Computed values

Crystal	Space group	Method	Computed band gap [eV]	expt.
olivine-type Mg2SiS4	-	hybrid DFT (HSE06)	4.03	-
1:2 ordered perovskite Ba3CaNb2O9	-	r²SCANh	4.17	-
Cs2In2(Te4O10)(TeO3)2	P-1, No. 2	DFT (r2SCAN)	3.55	-
Ba2ZnS3	Pnma	G0W0 with spin-orbit coupling	3.60	band gap 3.18 eV (powder, optical absorption spectrum)
PbAuO2	P-1, No. 2	DFT (r2SCAN)	0.57	-
ScO2	C2/m, No. 12	DD-RSH-CAM	6.71	-
V6SiAs	Pm-3, No. 200	DFT (r2SCAN)	0.00	-
Os2Ge3	Pbcn, No. 60	hybrid DFT (HSE06)	1.28	-
HgGaSbTe	R3m, No. 160	HSEsol	0.26	-
AgCuZnGeTe4	I-4	hybrid DFT (HSE06)	0.35	-
Sr2P2S6	P21/c	r²SCANh	4.25	-
MgTiN2	R-3m, No. 166	HSEsol	1.24	-
tilasite (CaMg(AsO4)F)	-	evGW0	8.20	-
Na2BaSi2O6	P21, No. 4	hybrid DFT (HSE06)	6.07	-
Cu2CdSiTeS3	Cm, No. 8	hybrid DFT (HSE06)	1.71	-
Pb7SiO16	Immm, No. 71	hybrid DFT (HSE06)	0.24	-